DFT results

According to r²SCAN+rVV10, K2HfO3 [P63/mcm] has a total magnetic moment per atom of 0.00 μB per atom.
According to GW (G₀W₀@r²SCAN), In2TeSe2 [I41md] (start: r²SCAN) has a computed energy gap of 2.67 eV.
According to HSE06 hybrid DFT, AgSbTe<sub>2</sub> [P3m1] has a computed E<sub>g</sub>^dir of 1.07 eV and a mass per unit volume of 6.37 g/cm3. Experimentally, AgSbTe2 (Fm-3m) has a density of 7.12 g/cm³ (composition may be Ag19Sb29Te52).
According to r2SCAN meta-GGA, cesium potassium oxide (CsKO) [F-43m] has a formation energy from the elements of -1.07 eV per atom.
At the anisotropic Eliashberg theory in r²SCAN level, lanthanum platinum silicide (LaPtSi<sub>3</sub>) [I4mm] shows an anisotropic Eliashberg T<sub>c</sub> (r2SCAN) of 0.4 K.
According to r²SCAN+rVV10, strontium yttrium copper oxide (Sr<sub>2</sub>YCu<sub>3</sub>O<sub>6</sub>) [P4/mmm] has a computed energy gap of 0.00 eV.
According to HSE06 hybrid DFT, cesium telluride (Cs<sub>2</sub>Te<sub>3</sub>) [Cmc2<sub>1</sub>] has a computed energy gap of 1.21 eV.
At the DD-r²SCANH with spin-orbit coupling level, sodium indium selenide (NaInSe<sub>2</sub>) [R-3m] shows a difference between the lowest direct and fundamental band gaps (E<sub>dir</sub> − E<sub>g</sub>) in DD-r2SCANH of 0.28 eV.
At the evGW0 from r²SCAN level, ilmenite NbNaO<sub>3</sub> shows a lowest direct quasiparticle bandgap at the evGW₀ level of 6.66 eV. In the lab, NbNaO3 (Pbcm) shows a smallest direct gap of 4.45 eV (295 K, spectroscopic ellipsometry).
At the r²SCAN+rVV10 level, cesium copper selenide (CsCuSe) [Cmcm] shows a V/N of 35.4 Å³/atom.
According to Boltzmann equation in PET-MAD, on a structure that the potential relaxed and DFT didn't, Cu4TiTe4 [I-42m] (temperature: 300) has an average κ<sub>L</sub> at 300 K (MLIP, BTE) of 4.59 W/m·K, a lattice thermal conductivity along the most conductive direction at 300 K from the Boltzmann transport equation with a machine-learned potential of 4.72 W/m·K, a Boltzmann-transport lattice thermal conductivity κ<sub>l</sub> along the poorest-conducting direction at 300 K from a machine-learned force field of 4.33 W/m·K, a κ<sub>L</sub>,max/κ<sub>L</sub>,min at 300 K (MLIP, BTE) of 1.09, an isotopically pure mean κ<sub>L</sub> at 300 K (MLIP, BTE) of 4.63 W/m·K and a MLIP-BTE average phonon linewidth normalized by frequency at 300 K of 1.7 %.
According to HSE06 hybrid DFT, sodium titanium bromide (Na<sub>2</sub>TiBr<sub>6</sub>) [P-31m] has a computed E<sub>g</sub>^dir of 2.54 eV.
At the r2SCAN meta-GGA level, YPt2 [Fd-3m] shows a V/N of 18.6 Å³/atom. In the lab, it shows a volume of 18.34 Å³/atom (diffraction).
At the r2SCAN meta-GGA level, the Li-Mg-Cd-In compound LiMgCdIn [I4/mmm] shows a mass per unit volume of 5.21 g/cm3, a cohesive energy per atom of 1.89 eV per atom and a DOS(E<sub>F</sub>) of 0.31 per eV per atom.
According to r2SCAN meta-GGA, LuNbB4 [P6/mmm] has a formation energy from the elements of -0.87 eV per atom.
At the derived from VASP (r²SCAN) and from harmonic phonons (PBEsol) level, zirconium nitride (ZrN) [P4/nmm] shows a harmonic volumetric specific heat at 298 K calculated with PBEsol of 3.02 MJ/(m³·K).
According to r²SCAN+rVV10, lutetium silver telluride (LuAgTe<sub>2</sub>) [I4<sub>1</sub>/amd] has a total magnetic moment per atom of 0.00 μB per atom.
At the GW (G₀W₀@r²SCAN) level, MgK<sub>2</sub>GeSe<sub>4</sub> [I-42m] shows a computed energy gap of 3.67 eV.
According to Boltzmann equation in PET-OMAD, on a structure that the potential relaxed and DFT didn't, platinum iodide (PtI<sub>3</sub>) [C2/c] (temperature: 300) has a fractional contribution of the wave-like channel to κ<sub>ph</sub> at T = 300 K from the BTE using a machine-learning potential (MLP) of 31 %, a Γ<sub>4ph</sub>/Γ<sub>total</sub> of heat-carrying modes (300 K, BTE, ML potential) of 18 % and a phonon mean free path at 50% cumulative lattice thermal conductivity at 300 K (BTE, machine-learning potential) of 6.7 nm.
According to r2SCAN meta-GGA, K7AuC58 [P2/m] has a V/N of 13.1 Å³/atom.
According to DFT (PBEsol), the Li-Tb-Al compound Li<sub>2</sub>TbAl [Fm-3m] has a mass per unit volume of 4.49 g/cm3 and a DOS(E<sub>F</sub>) of 0.22 per eV per atom.
According to r²SCAN+rVV10, AgPoI [P4/nmm] has a total magnetic moment per atom of 0.00 μB per atom.
At the r²SCAN+rVV10 level, the Hg-In-Sn compound HgIn<sub>2</sub>Sn<sub>2</sub> [P2<sub>1</sub>/m] shows a total magnetic moment per atom of 0.00 μB per atom.
At the r2SCAN meta-GGA level, ZnTe [F-43m] shows a V/N of 28.6 Å³/atom. In the lab, ZnTe (F-43m) shows a volume of 28.22 Å³/atom (diffraction).
According to rev-vdW-DF2, BaTiSe3 [P63/mmc] has a V/N of 25.4 Å³/atom.
At the r²SCAN+rVV10 level, sodium zinc bromide (Na<sub>2</sub>ZnBr<sub>4</sub>) [I-42m] shows a static dielectric constant ε<sub>0</sub> of 4.8.
According to HSE06 hybrid DFT, Cs2Sn2O3 [R-3m] has a computed energy gap of 1.69 eV.
According to r²SCAN+D4, HgNb2O6 [C2/m] has a V/N of 13.5 Å³/atom.
According to r²SCAN+rVV10, lithium barium bromide (Li<sub>2</sub>BaBr<sub>4</sub>) [I-42m] has a V/N of 28.3 Å³/atom.
According to r2SCAN meta-GGA, VCu<sub>3</sub>Se<sub>2</sub>S<sub>2</sub> [Cmm2] has a computed E<sub>g</sub>^dir of 1.42 eV.
According to HSE06 hybrid DFT, gold aluminum oxide (AuAlO<sub>2</sub>) [I-4m2] has a computed energy gap of 2.04 eV.
According to r2SCAN meta-GGA, Y2(CO3)2(SO4) [C2] has a formation energy from the elements of -2.35 eV per atom.